| Compound | Symmetry | Functional | Modulus of rigidity (G) [GPa] | E [GPa] | observed |
|---|---|---|---|---|---|
| AlCdAsS | Pmn21 | r²SCAN | 29 | 75 | - |
| Be4Cu3Pt | Im-3m | r²SCAN | 70 | 184 | - |
| cubic NbBaO3 | - | r2SCAN+rVV10 | 102 | 259 | - |
| TlZrSc2P2S2 | R-3m | r²SCAN | 46 | 115 | - |
| ThCN | C2/m | r²SCAN | 36.8 | 99 | - |
| Ir2BaP4 | I4/mmm | r²SCAN | 70 | 177 | - |
| Bi2NiO6 | P321 | r2SCAN+U | 68 | 178 | - |
| CaAu(BF4)F6 | R-3 | r2SCAN+rVV10 | 10 | 24 | - |
| In4Sb2Te3 | Imm2 | r2SCAN+rVV10 | 15 | 38 | - |
| dysprosium oxide | R-3m | PBEsol | 43 | 118 | Dy2O3 (Ia-3): shear modulus 65 GPa (ceramic, 298 K, extrapolated to zero porosity), Young's modulus 186 GPa (powder, sonic resonance) |
| Y2Rh6B | Fm-3m | r²SCAN | 86 | 223 | - |
| CoNb4Te4 | I4/m | LDA | 33 | 87 | - |
| Al3AgP2Te2 | P-4m2 | r2SCAN+rVV10 | 26 | 69 | - |
| ZnTiB2O6 | R-3 | r²SCAN | 84 | 216 | - |
| AgSr4LiAs2Te2 | Pmmn | r2SCAN+rVV10 | 30 | 72 | - |
| Na3CaTi4Si8O24 | P2 | r²SCAN | 61 | 155 | - |
| Ni4NdSi | Cmmm | r²SCAN | 68 | 178 | - |
| CoLiP2O7 | P21 | r2SCAN+U | 46 | 113 | - |
| Ca3Ni3Bi4 | I-43d | r2SCAN+rVV10 | 24 | 63 | - |
| Ta2CP | P63/mmc | r²SCAN | 154 | 383 | - |
| Ir8Na7O24 | R3 | r²SCAN | 31 | 83 | - |
| BiCu2Ba7 | Cmc21 | r2SCAN+rVV10 | 8 | 21 | - |
| RbBaScMoO6 | F-43m | r²SCAN | 94 | 235 | - |
| Ra2MgO2F2 | I4/mmm | r²SCAN | 30 | 80 | - |